formula; symmetry; system; functional; calculated band gap [eV]; observed
orthorhombic Mo2C; Pnnm; on the lattice of Nb2C; HSE06; 0.00; unstrained MoC0.5 (alloy, β, hexagonal, P63/mmc): band gap 0 eV (a metal, no gap)
cubic Nb6AlBi; Pm-3; -; HSE06; 0.00; -
orthorhombic LuOF; Pnma; -; HSE06; 7.13; -
monoclinic La3SbBiAs; C2/c; -; HISS; 0.00; -
Ga4PSb3; Cmmm; -; HSE06; 0.00; -
wurtzite ZnSe; P63mc; -; PBEsol+D3(BJ); 1.41; band gap 2.8 eV (wurtzite)
cubic AlSb; Pa-3; -; HSE03; 0.36; AlSb (zincblende, F-43m): band gap 1.65 eV
monoclinic HfWMo2Te8; C2; -; LDA; 0.00; -
tetragonal NbNi; P4/mmm; on the lattice of VNi; HSE06; 0.00; -
tetragonal Sc2GaAl2N5; I-4m2; -; PBEsol; 2.43; -
chalcopyrite AgInTe2; -; at 0.5 GPa; GLLB-SC; 0.69; AgInTe2 (I-42d) at ambient pressure: band gap 0.95 eV (photoconductivity)
Ga2AlAsS3; Cm; -; MS2; 1.21; -
orthorhombic MgZnYSi2; Pmmm; -; SCAN; 0.00; -
trigonal Ni9InSb2; P-3m1; -; LDA; 0.00; -
tetragonal BaMg2Cu2; I4/mmm; +0.75% uniaxial strain along [001]; LDA; 0.00; -
tetragonal In2GaPAs2; I-4m2; -; HSE06; 0.87; -
tetragonal TaSb2; P4/nmm; -; TPSS; 0.00; TaSb2 (C2/m): band gap 0 eV (a metal, no gap)
Mg3RhGa2; Immm; -1% uniaxial strain along [100]; PBEsol; 0.00; -
tetragonal SrZrRh2; P4/mmm; -; HSE06; 0.00; -
monoclinic Ca2Ta2O7; C2/m; -; HSE06; 6.23; -
orthorhombic HfSn2GeO8; Cmmm; -; HSE03; 3.40; -
tetragonal SrNi2Si2; I4/mmm; -3.6% biaxial strain in the (001) plane; PBEsol; 0.00; -
monoclinic B8P5Sb3; Pm; -; ωB97X; 5.53; -
trigonal RbCdInBr6; P312; -; PBEsol; 2.67; -